monoclinic W3MoS4Se4 (space group No. 8), under +1.5% shear between [001] and [010]; PBE+D3(BJ); E(ε) − E(0) 1.145 meV atom⁻¹; shear component of the stress tensor 1.315 GPa
hexagonal TiO2 (space group No. 180); PBE+U; calculated energy gap 3.56 eV; vs measured: TiO2 (anatase, I41/amd): band gap = 3.2 eV (bulk value)
Ag11CuSn4 (space group Amm2), +0.8% biaxial strain in the (001) plane; DFT-PBE; longest Sn bond length in the first coordination shell 3.119 Å; strain along the (001) plane normal -1.125 %
L12 TiPt3; DFT-PBEsol; E_form -0.88 eV atom⁻¹
BiSbSe2Te, nanosheet; HSE06@PBE; ionisation energy 5.83 eV
tetragonal Ba2TiSi2O8 (space group No. 100), (001) plane strained biaxially by +3%; DFT-r2SCAN; strain along the (001) plane normal -3.025 %
monoclinic ordered Ga0.25Al0.75N (space group No. 6), uniaxial strain ∥ [100]: -1%; PBE+D3(BJ); electron band mass 0.28 m₀
delta1-MoN, uniaxial strain ∥ [1-100]: -2%; PET-MAD-S 1.6 (machine-learned potential) (remark: without LO-TO splitting); maximum zone-center phonon frequency (no LO-TO splitting) 410 cm⁻¹
α-LiAlO2, uniaxial strain ∥ [1-100]: +2.4%; GW (G₀W₀@PBE); calculated energy gap 8.54 eV
IrNbS4, nanosheet, lattice fixed to that of TaNbS4; DFT-HSE06; CBM depth below vacuum 4.54 eV
orthorhombic MgGePb2N4 (space group No. 40); PET-OMat-S (machine-learned potential); bulk modulus B_0 97 GPa
cubic LaAgO3 (space group No. 221), under an applied pressure of 10 GPa; DFT-r2SCAN; V/N 12.7 Å³/atom
orthorhombic Cs2MnFeS4 (space group No. 44), (001) biaxial strain, ε_∥ = -3%, ε_⊥ = 0; optB88-vdW (remark: not the ground state); calculated energy gap 0.00 eV
rhombohedral ordered Mg0.5Zn0.5O (space group No. 166), (0001) biaxial strain, ε_∥ = -4.5%, ε_⊥ = 0; rev-vdW-DF2; E(ε) − E(0) 54.42 meV atom⁻¹; average in-plane stress (σ_xx + σ_yy)/2 (tensile > 0) -21.54 GPa
simple cubic Sn, under an applied pressure of 0.5 GPa; MS2; calculated energy gap 0.00 eV; vs measured: Sn (α (gray tin)) at ambient pressure: band gap = 0.0 eV
hexagonal Li2TaNbN2Cl2 (space group No. 187); optB88-vdW; calculated energy gap 0.00 eV
AuBiBr4 (space group Cmmm); r²SCAN+D3(BJ); calculated energy gap 0.78 eV
rhombohedral BiFeO3 (space group No. 160); DFT-PBE; V/N 13.3 Å³/atom; vs measured: BiFeO3 (R3c): volume = 12.40 Å³/atom (10 K, diffraction)
rhombohedral Ba10As5ClBr4 (space group No. 166); DFT-PBEsol; mass density 4.733 g/cm³; mean NN distance 3.273 Å; unit-cell parameter a 4.711 Å; lattice constant c 115.2 Å; average nearest-neighbor distance at the 6-coordinate As site 3.213 Å
Os2GaP (space group P21); DFT-r2SCAN (remark: doubtful: it includes the strain energy of another functional's geometry); E_form -0.14 eV atom⁻¹
rhombohedral ReSSe (space group No. 160); r²SCAN+rVV10 (remark: doubtful: it relaxed to a cell whose proportions differ from the given one's by over 8%); electronic DOS in a window of about ±0.2 eV centered on the Fermi energy 0.810 states/eV per atom; mean Fermi speed 1.945 10⁵ m/s; elastic constant C11 51.33 GPa; elastic constant C12 132.0 GPa; elastic constant C13 18.71 GPa; elastic constant C33 44.47 GPa
SrPbTi2O6 (space group P4/mmm), +1.5% biaxial strain in the (001) plane, other dimensions held; DFT-PBE (remark: doubtful); directional harmonic mean hole mass ⟨1/m_h*⟩⁻¹ 1.728 m₀
cubic VAg3 (space group No. 221); DFT-PBE; lowest q = 0 optical phonon frequency ν_opt (minus sign if imaginary) 104.4 cm⁻¹
SrSi2-type BaSi2; DFT-PBE; E_form -0.36 eV atom⁻¹; vs measured: BaSi2 (Pnma): formation enthalpy = -140 kJ/mol (powder, Knudsen effusion vapour pressures)